{"formula": "ZrGeTe4", "sg": "Cmc21", "xc": "DFT (PBE)", "theoretical max. energy gap near E_F [eV]": 0.429, "theoretical gap between the highest occupied and lowest unoccupied levels [eV]": 0.429, "measured": "band gap = 0.5 eV (photoresponse onset)"}
{"formula": "Ga2Al3As5", "sg": "Cm", "case": "Si substituting for Ga (site 1 of 2), 1 in 6", "xc": "SCAN", "theoretical max. energy gap near E_F [eV]": 0.868, "theoretical gap between the highest occupied and lowest unoccupied levels [eV]": 0.000}
{"formula": "spinel cadmium chromium selenide", "case": "neutral Cd vacancy defect (Vac_Cd), 28 atoms/cell", "xc": "hybrid DFT (HSE06)", "theoretical max. energy gap near E_F [eV]": 0.897, "theoretical gap between the highest occupied and lowest unoccupied levels [eV]": 0.000, "M_tot per cell [μB]": 22, "largest single-site spin moment (m_max) [μB]": 3.210, "measured": "undoped CdCr2Se4 (Fd-3m): band gap = 1.16 eV (20 K)"}
{"formula": "beta-silicon nitride", "case": "Ge on the Si site (Ge_Si), 1 out of 12", "xc": "PBE0@PBE", "theoretical max. energy gap near E_F [eV]": 6.207, "theoretical gap between the highest occupied and lowest unoccupied levels [eV]": 6.207, "measured": "undoped Si3N4 (amorphous): band gap = 5.0 eV (298 K)"}
{"formula": "Ruddlesden–Popper Ti2Sr3O7", "sg": "I4/mmm, #139", "xc": "DFT (PBEsol)", "theoretical max. energy gap near E_F [eV]": 1.924, "theoretical gap between the highest occupied and lowest unoccupied levels [eV]": 1.924, "measured": "band gap = 3.2 eV (layered perovskite)"}
{"formula": "tin disulfide", "case": "Br on the S site (Br_S) in a sheet, 1 out of 24", "xc": "DFT (PBEsol)", "theoretical max. energy gap near E_F [eV]": 1.451, "theoretical gap between the highest occupied and lowest unoccupied levels [eV]": 0.000}
{"formula": "SnGeSiN4", "sg": "P21/m, #11", "xc": "hybrid DFT (HSE06)", "theoretical max. energy gap near E_F [eV]": 3.379, "theoretical gap between the highest occupied and lowest unoccupied levels [eV]": 3.379}
{"formula": "Pb6SeTe5", "sg": "P-3m1, #164", "case": "Sb on the Pb site (Sb_Pb) (site 3 of 3), 1 out of 18", "xc": "DFT (PBEsol)", "theoretical max. energy gap near E_F [eV]": 0.391, "theoretical gap between the highest occupied and lowest unoccupied levels [eV]": 0.000}
{"formula": "GeSi5N8", "sg": "I-4, #82", "xc": "DFT (r2SCAN)", "theoretical max. energy gap near E_F [eV]": 3.995, "theoretical gap between the highest occupied and lowest unoccupied levels [eV]": 3.995}
{"formula": "AlGa2InP4", "sg": "Amm2, #38", "case": "neutral Al on the In site (Al_In), 32 atoms/cell", "xc": "hybrid DFT (HSE06)", "theoretical max. energy gap near E_F [eV]": 2.056, "theoretical gap between the highest occupied and lowest unoccupied levels [eV]": 2.056}
{"formula": "TiSnPb2O6", "sg": "Pm, #6", "case": "neutral O vacancy defect (Vac_O) (next to 2 Sn), 30 atoms/cell", "xc": "HSEsol", "theoretical max. energy gap near E_F [eV]": 1.975, "theoretical gap between the highest occupied and lowest unoccupied levels [eV]": 1.975}
{"formula": "tungsten(VI) oxide", "sg": "Pm-3m, #221", "xc": "revPBE", "theoretical max. energy gap near E_F [eV]": 0.502, "theoretical gap between the highest occupied and lowest unoccupied levels [eV]": 0.502, "measured": "WO3 (P21/c): band gap = 2.76 eV"}
{"formula": "cubic STO", "case": "Ga on the Ti site (Ga_Ti), 1 out of 8", "xc": "DFT (PBEsol)", "theoretical max. energy gap near E_F [eV]": 1.873, "theoretical gap between the highest occupied and lowest unoccupied levels [eV]": 0.000, "measured": "undoped SrTiO3 (Pm-3m): band gap = 3.2 eV (298 K)"}
{"formula": "Al2SeS", "sg": "P-6m2, #187", "xc": "HSEsol", "theoretical max. energy gap near E_F [eV]": 1.942, "theoretical gap between the highest occupied and lowest unoccupied levels [eV]": 1.942}
{"formula": "ZnCd2Se3", "sg": "P3m1, #156", "case": "Mg on the Zn site (Mg_Zn) (site 2 of 2), 1 out of 6", "xc": "AM05", "theoretical max. energy gap near E_F [eV]": 0.772, "theoretical gap between the highest occupied and lowest unoccupied levels [eV]": 0.772, "measured": "undoped ZnCd2Se3 (alloy, P63mc): band gap = 1.99 eV (295 K, photoluminescence)"}
{"formula": "SiGe", "sg": "C2/m, #12", "case": "neutral Ge on the Si site (Ge_Si) (site 3 of 3), 36 atoms/cell", "xc": "WC", "theoretical max. energy gap near E_F [eV]": 0.452, "theoretical gap between the highest occupied and lowest unoccupied levels [eV]": 0.452, "measured": "Si0.5Ge0.5 (alloy, amorphous): optical gap = 1.43 eV (film, hydrogenated a-Si,Ge:H, about 50 at.% Ge, magnetron sputtered, Tauc plot)"}
{"formula": "molybdenum disulphide", "case": "P on the S site (P_S) in a sheet, 1 out of 24", "xc": "DFT (r2SCAN)", "theoretical max. energy gap near E_F [eV]": 1.490, "theoretical gap between the highest occupied and lowest unoccupied levels [eV]": 0.000}
{"formula": "vacancy-ordered double perovskite Cs2PtBr6", "sg": "Fm-3m", "xc": "HSE06@PBE", "theoretical max. energy gap near E_F [eV]": 2.398, "theoretical gap between the highest occupied and lowest unoccupied levels [eV]": 2.398, "measured": "optical gap = 1.88 eV (powder)"}
{"formula": "2H-NbLiS2", "case": "neutral S vacancy defect (Vac_S), 32 atoms/cell", "xc": "HSE06@PBE", "theoretical max. energy gap near E_F [eV]": 0.995, "theoretical gap between the highest occupied and lowest unoccupied levels [eV]": 0.995}
{"formula": "ZnCdSe2", "sg": "P3m1, #156", "case": "Cl on the Se site (Cl_Se) (next to 1 Cd and 3 Zn), x_Cl = 5.56%", "xc": "DFT (PBEsol)", "theoretical max. energy gap near E_F [eV]": 0.601, "theoretical gap between the highest occupied and lowest unoccupied levels [eV]": 0.000, "measured": "undoped ZnCdSe2 (alloy, F-43m): band gap = 2.1 eV (experimental value quoted from Adachi's 2009 compilation)"}
{"formula": "Cd2SrAs2", "sg": "P-3m1, #164", "case": "Ba on the Sr site (Ba_Sr), 1 out of 6", "xc": "PBE0@PBE", "theoretical max. energy gap near E_F [eV]": 1.396, "theoretical gap between the highest occupied and lowest unoccupied levels [eV]": 1.396}
{"formula": "MgCdTe2", "sg": "P3m1, #156", "case": "P on the Te site (P_Te) (next to 3 Cd and 1 Mg), +1.6% (0001) epitaxial strain, dopant fraction 1/18", "xc": "DFT (PBEsol)", "theoretical max. energy gap near E_F [eV]": 1.085, "theoretical gap between the highest occupied and lowest unoccupied levels [eV]": 0.000}
{"formula": "C", "sg": "R-3m", "case": "P substituting for C, under +0.5% of biaxial strain in the (111) plane, 3.12% P", "xc": "DFT (PBEsol)", "theoretical max. energy gap near E_F [eV]": 3.515, "theoretical gap between the highest occupied and lowest unoccupied levels [eV]": 0.000, "measured": "undoped C (phase not stated): band gap = 5.51 eV (0 K, indirect)"}
{"formula": "BiCdS2Br", "sg": "C2/m, #12", "xc": "DFT (r2SCAN)", "theoretical max. energy gap near E_F [eV]": 2.146, "theoretical gap between the highest occupied and lowest unoccupied levels [eV]": 2.146}